Calculated properties

ScAlO3 [R3c, no. 161]
functional: GGA-PBEsol
remark: without LO-TO splitting
maximum zone-center phonon frequency (no LO-TO splitting): 697 cm^-1

RuSeS [P2_13, no. 198]
functional: r²SCAN
remark: without LO-TO splitting
maximum zone-center phonon frequency (no LO-TO splitting): 368 cm^-1

eitelite Na2Mg(CO3)2
functional: r²SCAN
remark: without LO-TO splitting
maximum zone-center phonon frequency (no LO-TO splitting): 1450 cm^-1

tetragonal ZrO2
functional: r²SCAN
remark: without LO-TO splitting
maximum zone-center phonon frequency (no LO-TO splitting): 648 cm^-1
experimental value: highest zone-centre phonon = 648 cm⁻¹ (tetragonal, powder, Raman spectroscopy)

Sr2CdMoO6 [C2/m, no. 12]
functional: r²SCAN
remark: without LO-TO splitting
maximum zone-center phonon frequency (no LO-TO splitting): 796 cm^-1

LuRhF6 [R-3, no. 148]
functional: r²SCAN
remark: without LO-TO splitting
maximum zone-center phonon frequency (no LO-TO splitting): 615 cm^-1

NaInTe2 [R-3m]
functional: r2SCAN+rVV10
remark: without LO-TO splitting
maximum zone-center phonon frequency (no LO-TO splitting): 171 cm^-1

Lu(BF4)F2 [Pca2_1, no. 29]
functional: r²SCAN
remark: without LO-TO splitting
maximum zone-center phonon frequency (no LO-TO splitting): 1109 cm^-1